Q: What does PET-MAD-S 1.6 (machine-learned potential) give for Ag3 Cu3 Sn2 (Pmm2, No. 25)?
A: The Hill-averaged shear modulus GH is 27.37 GPa and the Young's modulus E in the Hill approximation is 74.97 GPa.

Q: What does PET-OMat-S (machine-learned potential) give for Cu1 N2 Na1 V1 (P-4m2, No. 115)?
A: The Hill-averaged shear modulus GH is 33.22 GPa, the Young's modulus E in the Hill approximation is 87.23 GPa, the elastic stiffness constant C11 is 172.8 GPa, the elastic stiffness constant C12 is 94.76 GPa, the elastic stiffness constant C13 is 28.62 GPa and the elastic stiffness constant C33 is 102.5 GPa.

Q: What does PBEsol give for Pb3SnS4 (Cmmm)?
A: The Hill-averaged shear modulus GH is 32.46 GPa, the Young's modulus E in the Hill approximation is 82.52 GPa, the VRH Poisson's ratio is 0.271, the polycrystalline longitudinal sound velocity is 3.800 km/s, the transverse sound velocity vt of the polycrystalline aggregate is 2.129 km/s and the Debye temperature from elastic wave velocities is 240.7 K.

Task: estimate the PET-OMat-S (machine-learned potential) result for In1 N6 Y5 (C2/m, No. 12).
Answer: Hill-averaged shear modulus GH 98.44 GPa and Young's modulus E in the Hill approximation 242.2 GPa

Q: What does PET-MAD-S 1.6 (machine-learned potential) give for ZrTi2MoN4 (R3m)?
A: The Hill-averaged shear modulus GH is 117.8 GPa, the Young's modulus E in the Hill approximation is 304.7 GPa, the elastic stiffness constant C11 is 377.7 GPa, the elastic stiffness constant C12 is 140.5 GPa, the elastic stiffness constant C13 is 203.2 GPa and the elastic stiffness constant C33 is 364.9 GPa.

Task: estimate the SevenNet-0 (machine-learned potential) result for antifluorite Mg2Ge.
Answer: Hill-averaged shear modulus GH 20.11 GPa, Young's modulus E in the Hill approximation 52.90 GPa, elastic stiffness constant C11 76.40 GPa, elastic stiffness constant C12 33.46 GPa, elastic stiffness constant C44 19.24 GPa and VRH Poisson's ratio 0.315
In experiments on it, the shear modulus is 46.9 GPa (single crystal, isotropic average of measured single-crystal elastic constants), the C11 is 118 GPa (single crystal, 298 K, adiabatic), the C12 is 23 GPa (single crystal, 298 K, adiabatic) and the C44 is 47 GPa (single crystal, 298 K, adiabatic).

Task: estimate the PET-OMat-S (machine-learned potential) result for simple cubic Se.
Answer: Hill-averaged shear modulus GH 4.13 GPa, Young's modulus E in the Hill approximation 12.08 GPa, elastic stiffness constant C11 62.55 GPa, elastic stiffness constant C12 53.10 GPa, elastic stiffness constant C44 3.77 GPa and VRH Poisson's ratio 0.464
As measured, Se (amorphous) has a Young's modulus of 10.3 GPa (293 K) and a Poisson's ratio of 0.322 (293 K). As measured, Se (trigonal gray, P3121) has a shear modulus of 6.6 GPa (polycrystal).

Task: estimate the PET-OMat-S (machine-learned potential) result for FeIn2TiO6 (P-6m2).
Answer: Hill-averaged shear modulus GH 62.30 GPa, Young's modulus E in the Hill approximation 163.3 GPa, elastic stiffness constant C11 238.9 GPa, elastic stiffness constant C12 138.2 GPa, elastic stiffness constant C13 85.13 GPa and elastic stiffness constant C33 211.4 GPa

Task: estimate the PBE+D3(BJ) result for Br2 I1 Rb1 Sn1 (P4/mmm, No. 123).
Answer: Hill-averaged shear modulus GH 8.80 GPa, Young's modulus E in the Hill approximation 23.02 GPa, elastic stiffness constant C11 49.75 GPa, elastic stiffness constant C12 6.96 GPa and elastic stiffness constant C13 5.06 GPa

Q: What does PBE+D3(BJ) give for Mg1 O2 Sn1 (I4mm, No. 107)?
A: The Hill-averaged shear modulus GH is 21.91 GPa, the Young's modulus E in the Hill approximation is 59.34 GPa, the elastic stiffness constant C11 is 109.1 GPa, the elastic stiffness constant C12 is 103.1 GPa and the elastic stiffness constant C13 is 32.17 GPa.

Task: estimate the PBE+D3(BJ) result for HfSe2 (Pa-3).
Answer: Hill-averaged shear modulus GH 32.43 GPa, Young's modulus E in the Hill approximation 87.09 GPa, energy difference ΔE with respect to the octahedral 1T phase 291.4 meV/atom, VRH Poisson's ratio 0.343, polycrystalline longitudinal sound velocity 4.114 km/s and transverse sound velocity vt of the polycrystalline aggregate 2.013 km/s

Task: estimate the r2SCAN+D3(BJ) result for In1 La1 Te3 (P3m1, No. 156).
Answer: Hill-averaged shear modulus GH 12.07 GPa, Young's modulus E in the Hill approximation 31.54 GPa, elastic stiffness constant C11 50.75 GPa, elastic stiffness constant C12 21.81 GPa and elastic stiffness constant C13 18.21 GPa